Calculated properties

DFT-HSE06 predicts that a (11-20)-oriented surface of rhombohedral ordered In0.5Al0.5P0.5As0.5 in R3m (slab thickness = 4.1 Å) has an EA of 3.36 eV.
PBE+D3 predicts that a neutral S interstitial in rock-salt MgS (supercell of 32 atoms, under magnesium-rich conditions) (remark: doubtful: it includes the strain energy of another functional's geometry) has a formation energy of 5.86 eV.
DFT-PBEsol gives rhombohedral CsNbF6 in R-3 a heat of formation of -3.20 eV atom⁻¹.
PET-OMat-S (machine-learned potential) gives GeSi2 in C2/m a heat of formation of 0.02 eV atom⁻¹.
DFT-PBEsol predicts that Bi substituting for Te (3-fold site) in a sheet of Sb2SeTe2 (1 in 14) has a lattice parameter a of 4.155 Å, a z_max − z_min of the atomic positions of 7.488 Å, a ⟨d⟩ from the doped site to its 3 NNs of 2.990 Å and a per-atom area change ΔA/A_0 of -0.316 %.
DFT-PBE gives NbAlN2 in P-3m1 (under +2.4% of biaxial strain in the (0001) plane (on the ordered crystal's own axes)) a DOS within ~0.4 eV of E_F of 0.281 states/eV per atom.
DFT-PBE predicts that a neutral S vacancy (site 1 of 2) in orthorhombic K5RbS6 in Amm2 (36-atom cell, chemical potentials of the pure elements) has a formation energy of 1.00 eV.
DFT-r2SCAN gives a two-dimensional (2D) nanosheet of GeC a valence band maximum below the vacuum level of 5.00 eV.
When ZnGa2O4 (Fd-3m) is measured, the static permittivity is 10.5 (microwave Hakki-Coleman resonator). DFT-PBEsol predicts that spinel ZnGa2O4 in Fd-3m has a static dielectric constant κ of 11.1.
DFT-PBEsol gives a (010)-oriented surface of orthorhombic Ca2SnO4 in Pbam (slab thickness = 9.7 Å) a valence band maximum below the vacuum level of 5.18 eV.
DFT-PBEsol gives a Cd dopant on an Al site in trigonal ordered Ga0.5Al0.5P0.5Sb0.5 in P3m1 (25% Cd-doped) a calculated E_gap (HOMO-LUMO) of 0.000 eV.
rev-vdW-DF2 predicts that a sheet of AlPN2 in C2/m (1 layer) has a mean distance to the closest neighbouring atom of 1.715 Å, a z_max − z_min of the atomic positions of 3.553 Å, a lattice parameter a of 2.901 Å and a lattice parameter b of 5.176 Å.
PET-OMat-S+D3(BJ) (machine-learned potential) predicts that monoclinic BiSb3Se2Te4 in Cm has a cell volume per atom of 30.4 Å³/atom.
SevenNet-l3i5 (machine-learned potential) predicts that Sn substituting for Sb in a sheet of GeBiSbSe4 (1 in 4) has a substitutional energy of -0.44 eV.
PET-OMat-S (machine-learned potential) gives a (110)-oriented surface of orthorhombic CuSn4 in Ccce (slab thickness = 11.4 Å) a surface energy of 0.41 J/m².
GLLB-SC gives a two-dimensional (2D) nanosheet of monoclinic Zr2SnPtS8 in C2/m (layer number N = 1) an average electron effective mass of 0.43 m₀.